First-principles data

| Compound | Space group | Case | experimental value | Theory | Remark | Result |
|---|---|---|---|---|---|---|
| cubic TiV2O7 | Pa-3, #205 | - | - | HSE | - | calculated lowest direct bandgap 3.45 eV |
| orthorhombic Hf4Ir2In5 | Pbam, #55 | - | - | r²SCAN | - | calculated energy gap 0.00 eV |
| Pd5B | C2/m | - | - | r²SCAN | - | bulk modulus K 173 GPa |
| Ba2Nd2Fe4O11 | Cmmm | - | - | r2SCAN+U | 4f levels left out | calculated lowest direct bandgap 2.60 eV |
| monoclinic Al16CrSn7O32 | Cm, #8 | - | - | HSE | - | calculated energy gap 3.44 eV |
| rhombohedral GdBrF2 | R-3m, #166 | - | - | r²SCAN | the magnetic order is undecided | maximum on-site magnetic moment 6.88 Bohr magnetons; saturation magnetization 1.09 T; E(lowest non-FM order) − E(FM) 0.0 meV per magnetic atom |
| aluminate sodalite Ca4Al6O12Te | - | - | - | r²SCAN | - | net magnetization 0.00 μ_B/atom |
| orthorhombic ordered InSe0.5S0.5 | Pmn2_1, #31 | - | - | HSE | - | calculated energy gap 1.55 eV |
| tetragonal Sc8SnSb5 | I-4, #82 | - | - | r2SCAN+rVV10 | - | formation energy per atom -0.99 eV/atom |
| FeAl8Si7O28 | P1 | - | - | PBE0 | the magnetic order is undecided | net magnetization 0.09 μ_B/atom |
| tetragonal Fe11Ir5 | P4/mmm, #123 | - | - | r²SCAN | - | maximum on-site magnetic moment 3.19 Bohr magnetons; saturation magnetization 2.11 T; spin polarization ratio at the Fermi energy (absolute value) 43 %; E(lowest non-FM order) − E(FM) 86 meV per magnetic atom |
| orthorhombic BaMgF4 | Cmcm, #63 | - | - | r²SCAN | - | formation energy per atom -4.03 eV/atom |
| 8H-SiC | - | B on the C site | - | the study of a defect (r2SCAN, along one configuration coordinate) | - | total Huang-Rhys (HR) factor of the defect centre 3.5; width of the acceptor-related luminescence band at room temperature 0.42 eV |
| orthorhombic ZrRh | Cmcm, #63 | - | ZrRh (Pm-3m): volume = 17.24 Å³/atom (diffraction) | r²SCAN | - | cell volume per atom 18.1 Å³ per atom |
| monoclinic CsZr2Cl9 | P2/c, #13 | - | - | r2SCAN+rVV10 | - | cell volume per atom 28.6 Å³ per atom |
| tetragonal Ba3Sn2O7 | I4/mmm, #139 | - | - | r2SCAN+rVV10 | - | elongation of the equilibrium crystal habit 1; flatness of the crystal's equilibrium form 1.684; largest {hkl} Wulff area fraction 47 %; weighted surface energy of the Wulff shape 1.03 J/m²; energy of formation for a particle 5 nanometres in size -2.502 eV/atom; equilibrium crystal shape (ECS) sphericity Ψ 0.84 |